Simulation summary

Within PBE+D3(BJ), a bismuth atom occupying a selenium lattice site (site 3 of 5) in trigonal Pt3TeSe5 [P3m1] (substituted fraction x = 1/20) is found to have a lattice constant a of 3.833 Å, a lattice constant c of 14.68 Å, a mean distance from the doped site to its 3 nearest neighbours of 2.759 Å and a change in volume per atom of 1.506 %.

Within hybrid DFT (HSE06), a trigonal SnGe2S3(11-20) slab [P3m1] (3.8 Å slab) is found to have an ionization potential of 5.27 eV.

an orthorhombic ZnBi(001) slab [Pbca] (8.3 Å slab) was studied in r2SCAN+D3(BJ), where its ionization potential equals 4.21 eV.

Within WC, a neutral tungsten antisite on the ruthenium site (site 2 of 2) in hexagonal ordered W0.5Mo0.5Ru3 [P-6m2] (pure-element reservoirs, 24-atom supercell) (remark: doubtful: it includes the strain energy of another functional's geometry) is found to have a formation energy of 0.52 eV.

Within rev-vdW-DF2, an atomically thin sheet of ordered Al0.25In0.75Se is found to have an ionization potential of 5.52 eV.

Within PET-MAD-S 1.6+D3(BJ) (machine-learned potential), monoclinic zirconium tetrabromide [P2/c] is found to have a volume of 32.1 Å³/atom.

hexagonal NbSiC2 [P6_3mc] was studied in PBE+SOC, where its density of states within about 0.4 eV of the Fermi level equals 0.410 states/eV per atom.

Within DFT (PBE), an O3-sodium cobalt oxide(11-20) slab [R-3m] (5.8 Å slab) is found to have an ionization potential of 3.18 eV.

a Heusler MnNi2Sb(110) slab [Fm-3m] (6.3 Å slab) was studied in RPBE, where its surface energy equals 1.09 J/m2.

Within DFT (PBE), monoclinic Ni2RhTe4 [C2/m] (remark: doubtful: it includes the strain energy of another functional's geometry) is found to have an energy of mixing from Rh3Te4 and Ni3Te4 in the C2/m structure of -2.572 meV/atom.

Experiment gives PbS0.5Se0.5 (alloy, Fm-3m) a band gap of 0.33 eV (300 K). Within HSE06@PBE, rhombohedral ordered PbS0.5Se0.5 [R-3m] is found to have a calculated smallest direct gap of 0.594 eV.

Measurements on Fe (Im-3m) find an ordered moment of 2.18 μB (for Fe, net of 3d and 4s parts, neutron diffraction). bcc iron was studied in DFT (PBEsol), where its density of states within about 0.4 eV of the Fermi level equals 0.932 states/eV per atom, its spin polarisation near the Fermi level equals 34.91 % and its largest spin moment on one atom equals 2.088 μB.

Within PET-OMAD-S (machine-learned potential), In2AlGa5N2As6 [Cm] is found to have a volume of 20.6 Å³/atom.

Within DFT (r2SCAN), a gallium atom occupying a zinc lattice site (site 1 of 3) in rhombohedral Zn3InAlO6 [R3m] (substituted fraction x = 1/12) (remark: doubtful) is found to have a substitution energy of 0.06 eV.

CdI2-type magnesium bromide [P-3m1] was studied in PBE+D3(BJ), where its static dielectric constant equals 6.2.

Within DFT (PBE), triclinic Cs4GaB3Se12 [P1] is found to have a hole mass (harmonic mean over directions) of 1.609 m_e and an energy of mixing from CsBSe3 and CsGaSe3 in the P21/c structure of 5.605 meV/atom.

Within Stillinger-Weber (force field), the (010) surface of CdHg2Zn3Se6 [Cm] (12.7 Å film) is found to have a surface energy of 0.69 J/m2.

Within DFT-LDA, monoclinic Al2AsI [Cm] is found to have a density of states within about 0.4 eV of the Fermi level of 0.143 states/eV per atom.

Measurements on SiC (F-43m) find a bulk modulus of 224 GPa (β (cubic)). 3C-SiC [F-43m] was studied in GFN1-xTB (tight binding), where its bulk modulus equals 205 GPa.

In experiments on undoped Ag3SbS3 (R3c), the band gap is 1.77 eV (single crystal, thermal gap from intrinsic conductivity, conductivity vs temperature). As substituting for Sb in pyrargyrite (Ag3SbS3) [R3c] (1 in 6) was studied in DFT-LDA, where its calculated widest gap near the Fermi level equals 0.768 eV and its calculated gap between filled and empty levels equals 0.768 eV.

Within DFT (PBEsol), tetragonal Cu2MnGaTe4 [I-4] is found to have a density of states within about 0.4 eV of the Fermi level of 0.304 states/eV per atom, a spin polarisation near the Fermi level of 70.00 % and a largest spin moment on one atom of 3.773 μB.

Within SevenNet-0 (machine-learned potential), an indium atom occupying a cadmium lattice site in trigonal CdHgSeTe [P3m1] (substituted fraction x = 1/9) is found to have a substitution energy of -0.03 eV.

trigonal TaNbC [P3m1] was studied in PET-MAD-S 1.6 (machine-learned potential), where its shear modulus (Hill average) equals 94.39 GPa, its Young's modulus (Hill average) equals 249.6 GPa, its elastic constant C11 equals 395.7 GPa, its elastic constant C12 equals 137.2 GPa, its elastic constant C13 equals 156.2 GPa and its elastic constant C33 equals 416.3 GPa.

The (100) surface of Al3N2As [Imm2] (6.6 Å film) was studied in DFT (PBEsol), where its electron affinity equals 3.60 eV.